First-principles data

With DFT (PBEsol), we obtain for AlNbO4 (aluminum niobate) (Cmmm, #65) (ε_biax = +2% in the (100) plane, all other strains zero) a computed lowest direct bandgap of 1.555 eV.
With HSE06+BSE, we obtain for Sr2SSe (P4/mmm, #123) (ε_biax = -2.25% in the (110) plane, all other strains zero) a n at 589 nm including e–h interaction of 2.476.
With r2SCAN meta-GGA, we obtain for YCuSn (P63mc, #186) (lattice fixed to that of YAuSn) a minimum optical phonon frequency ω_min at the Γ point (imaginary modes negative) of 84.09 1/cm.
With r2SCAN+SOC, we obtain for Ga4Sn2TeS (I-4, #82) a ΔE_mix vs. I-42d Ga2SnTe and I-42d Ga2SnS of 12.56 meV atom⁻¹.
With r2SCAN meta-GGA, we obtain for MgAlIn2 (I-4m2, #119) (biaxially strained by -1.5% in the (001) plane) a strain component in the direction normal to (001) of 1.581 %.
Calculations on Sr2GeO4 (strontium orthogermanate) (Ama2, #40) (ε_biax = -3% in the (010) plane, all other strains zero) with DFT (PBEsol) (remark: without LO-TO splitting) yield a highest Γ-point phonon frequency of 754 1/cm.
Calculations on CaAl2S4 (calcium thioaluminate) (Cccm, #66) with r2SCAN meta-GGA yield a largest normal-mode wavenumber at the simulation cell's Brillouin-zone center of 525.4 1/cm.
Calculations on Sr2CdBr6 (P-31m, #162) (P = 1.5 GPa) with vdW-DF-cx yield a computed bandgap energy of 3.0 eV.
With HSEsol, we obtain for Ba2BiTaO6 (C2/m, #12) (under uniaxial strain of -2% in the [001] direction) a computed bandgap energy of 3.4 eV. In experiments on Ba2BiTaO6 (R-3), the band gap is 3.2 eV (film, 40 nm, optical absorption).
Calculations on Sn7Ge3PbSi (P3m1, #156) (P = 3 GPa) with DFT-LDA yield a density of electronic states g(E) within roughly 0.4 eV on either side of the Fermi level of 0.065 states/eV per atom.
Calculations on ZrMo2O8 (zirconium molybdate) (C2/m, #12) (+1.12% shear deformation between [100] and [010]) with PET-OMat-S+D3(BJ) (machine-learned potential) (remark: without LO-TO splitting) yield a highest Γ-point phonon frequency of 945 1/cm.
Calculations on BaAgZn2 (R-3m, #166) with HSE06 hybrid DFT yield a formation energy of -0.2 eV/atom.
Calculations on Ba2MnTeO6 (Fm-3m, #225) with PBEsol+DMFT (remark: not the ground state) yield a long-time d-shell moment in the paramagnet (maximum over sites) of 4.788 μ_B and a max. d-shell μ_inst of 4.811 μ_B.
With DFT (PBEsol), we obtain for Y4ZnSi3 (P4/mmm, #123) (remark: without LO-TO splitting) a highest Γ-point phonon frequency of 296 1/cm.
Calculations on Ga3BN4 (P63mc, #186) with r2SCAN meta-GGA yield a largest normal-mode wavenumber at the simulation cell's Brillouin-zone center of 870.9 1/cm and a ΔE_mix vs. P63mc GaN and P63mc BN of 151.7 meV atom⁻¹.
Calculations on Sr2NF (strontium nitride fluoride) (Fd-3m, #227) with SOGGA11 yield an atomic volume of 21 Å³ per atom.
Calculations on Ca2La4PdPt5 (I4/mmm, #139) with r2SCAN meta-GGA yield a density of electronic states g(E) within roughly 0.4 eV on either side of the Fermi level of 0.502 states/eV per atom, a largest normal-mode wavenumber at the simulation cell's Brillouin-zone center of 209.2 1/cm and a ΔE_mix vs. P4/mmm CaLa2Pd3 and P4/mmm CaLa2Pt3 of -4.032 meV atom⁻¹.
Calculations on Sr4SnS5 (I4/mmm, #139) with r2SCAN meta-GGA yield a crystal density of 3.862 g/cc, an average nearest-neighbor distance of 2.977 Å, a length of lattice vector a of 4.244 Å, a c of 30.05 Å and a Sn-site bond length averaged over the 6 nearest neighbours of 2.990 Å.
Calculations on TaIr4Al5 (P4/mmm, #123) with HSE06 hybrid DFT yield a formation energy of -1.0 eV/atom.
Calculations on CdGa2Se2Te2 (C2, #5) (lattice fixed to that of MgGa2Se2Te2) with r2SCAN meta-GGA yield a minimum optical phonon frequency ω_min at the Γ point (imaginary modes negative) of 53.09 1/cm, an average electronic part of the relative permittivity of 7.638 and a zero-frequency electronic refractive index (directional average) of 2.764.
With DFT (PBEsol), we obtain for K2MgZrS4 (P2/m, #10) an atomic volume of 22 Å³ per atom.
With DFT (PBEsol), we obtain for B3 beryllium selenide (biaxially strained by -1.2% in the (111) plane) an atomic volume of 16 Å³ per atom.
Calculations on alpha-PbO (P4/nmm) (-3% uniaxial strain along [001]) with r2SCAN+rVV10 yield a length of lattice vector a of 4.009 Å, a crystal density of 9.532 g/cc, an average nearest-neighbor distance of 2.324 Å, a shortest bond length from O to its first coordination sphere of 2.324 Å, a longest O bond length in the first coordination shell of 2.324 Å and a mean transverse strain ε_trans of 0.436 %. Measurements on unstrained PbO (litharge (red, α, B10 type), P4/nmm) find a = 3.96 Å. Measurements on unstrained PbO (red, P4/nmm) find a density of 9350 kg/m³, or 9.35 g/cm³ (298 K).
With HISS, we obtain for W3Rh (Fm-3m, #225) a density of electronic states g(E) within roughly 0.2 eV on either side of the Fermi level of 1.107 states/eV per atom and an average Fermi velocity of 3.331 10⁵ m/s.